DFT results

Compound	Symmetry	System	Theory	Remark	Result	observed
TiWN₂ (titanium tungsten nitride)	P4/mmm, #123	-	PBE	-	density of states within about 0.2 eV of the Fermi level 0.535 states/eV per atom	-
Sn₂AsBr	Amm2, #38	-	LDA	-	lowest optical phonon at the zone centre (negative if imaginary) -64.16 cm⁻¹	-
SnReS₂Se₂	P3m1, #156	-	r2SCAN+D3(BJ)	-	density of states within about 0.4 eV of the Fermi level 0.376 states/eV per atom	-
B₂AsSb	P4̄m2, #115	-	MACE-MPA-0 (machine-learned potential)	-	elastic constant C44 72.74 GPa; Poisson's ratio (Hill average) 0.310; Vickers hardness (empirical estimate) 8.467 GPa; longitudinal speed of sound in a polycrystal 6.000 km/s; transverse speed of sound in a polycrystal 3.147 km/s; elastic Debye temperature 415.8 K	-
intermetallic Cr₆Ga₂Al₃	P6₃mc, #186	-	PBE	-	formation energy 0.0 eV/atom	-
Hf₂TiMoN₄ (hafnium titanium molybdenum nitride)	P4mm, #99	-	r²SCAN	-	density of states within about 0.2 eV of the Fermi level 0.469 states/eV per atom	-
Li₂TaNbO₆ (lithium tantalum niobium oxide)	R3̄, #148	+2% uniaxial strain along [1-100]	PBEsol	-	lattice constant a 5.241 Å; lattice constant c 13.64 Å; density 5.958 g/cm³; mean distance to the nearest neighbour 1.985 Å; shortest distance from Ta to its first shell of neighbours 1.981 Å; longest distance from Ta to its first shell of neighbours 1.990 Å	-
Hf₂GeSiO₈	I4̄, #82	-2% biaxial strain in the (100) plane	PBE	doubtful	hole mass (harmonic mean over directions) 1.341 m_e; energy relative to the unstrained cell 9.822 meV/atom	-
MgCd₂ZnO₄ (magnesium cadmium zinc oxide)	Pm, #6	+3% uniaxial strain along [001], other dimensions held	HSE06@PBE	-	computed band gap 1.9 eV	-
Ga₂NI	P6̄m2, #187	-	r2SCAN+rVV10	-	formation energy 0.0 eV/atom	-
zinc-blende cadmium telluride	F4̄3m, #216	+0.5% uniaxial strain along [111]	PBE	without LO-TO splitting	highest zone-center phonon frequency 130 cm-1	unstrained CdTe (F-43m): highest zone-centre phonon = 141 cm⁻¹ (Raman scattering)
MgCdBr4	-	sheet	PBE	-	lowest optical phonon at the zone centre (negative if imaginary) 55.64 cm⁻¹	-
spinel cadmium thioaluminate	Fd3̄m, #227	-	PBE	doubtful: it includes the strain energy of another functional's geometry	formation energy -0.9 eV/atom	-
IrCo2	P3m1	-	PBEsol	-	net magnetic moment 0.0 μB/atom	-
L10 NiFe	P4/mmm	-	LDA	-	lowest optical phonon at the zone centre (negative if imaginary) 228.4 cm⁻¹	-
TaWS₂Se₂	P6̄m2, #187	-	PBEsol	-	density of states within about 0.2 eV of the Fermi level 0.458 states/eV per atom	-
Ga₂Al₂P₃As	Pm, #6	-	PET-OMAD-S (machine-learned potential)	-	volume 21 Å³/atom	-
ordered Si₀.₅Ge₀.₁₂₅Sn₀.₃₇₅	Cm, #8	-2% uniaxial strain along [100]	r²SCAN	-	volume 25 Å³/atom	-
Ga4InN5	R-3m	-1% biaxial strain in the (0001) plane	GFN1-xTB (tight binding)	-	volume 12 Å³/atom	-
fergusonite yttrium niobate	C2/c, #15	-	PBE	-	computed band gap 3.7 eV	band gap = 4.1 eV
aluminium phosphate	I4̄, #82	-	PBE	-	computed smallest direct gap 5.819 eV	-
Sn3SiSe8	P-3m1	-1.5% biaxial strain in the (0001) plane	PBE+D3(BJ)	-	lattice constant a 3.686 Å; lattice constant c 24.38 Å; density 5.882 g/cm³; mean distance to the nearest neighbour 2.650 Å; shortest distance from Se to its first shell of neighbours 2.540 Å; longest distance from Se to its first shell of neighbours 2.687 Å	-
Sn₃STe₂	I4/mmm, #139	-	LDA	-	volume 28 Å³/atom	-
ordered Sn₀.₅Ge₀.₅Se	-	isolated sheet, +2% uniaxial strain along a shortest lattice vector, other dimensions held	LDA	-	lowest optical phonon at the zone centre (negative if imaginary) 61.11 cm⁻¹	-
SiGe	P-3m1	+1.5% biaxial strain in the (0001) plane	LAK	-	energy relative to the unstrained cell 6.422 meV/atom; mean in-plane stress, positive in tension 3.022 GPa	-
lithium chloride	I4/mmm, #139	-	r2SCAN+D3(BJ)	-	density 1.825 g/cm³; lattice constant a 3.459 Å; lattice constant c 12.90 Å	LiCl (Fm-3m): density = 2.07 g/cm³ (theoretical density)
Ta₃Ir₃Ge₂Si	P6̄, #174	-	PBEsol	-	density of states at the Fermi level 0.907 states/eV per atom	-
manganese monosilicide	F4̄3m, #216	-	PBEsol	-	density of states within about 0.2 eV of the Fermi level 0.632 states/eV per atom; mean Fermi velocity 4.561 10⁵ m/s; spin polarisation near the Fermi level -16.96 %; largest spin moment on one atom 2.513 μB; energy relative to the P213 structure 1391 meV/atom	MnSi (B20, P213): ordered moment = 0.4 μB (for Mn, approximate, low-temperature helical phase)
K3LaI6	Fm-3m	-	r²SCAN	-	formation energy -1.8 eV/atom	-
zirconium dioxide	P4₂/nmc, #137	+2% uniaxial strain along [001]	GW (G0W0@PBE)	-	computed band gap 5.6 eV	unstrained ZrO2 (tetragonal, P42/nmc): band gap = 5.8 eV
ordered AlSe₀.₇₅S₀.₂₅	P3m1, #156	-	rev-vdW-DF2	-	hole mass (harmonic mean over directions) 0.456 m_e	-
ordered Cd₀.₅Zn₀.₅S	P3m1, #156	-	r²SCAN	-	volume 22 Å³/atom	-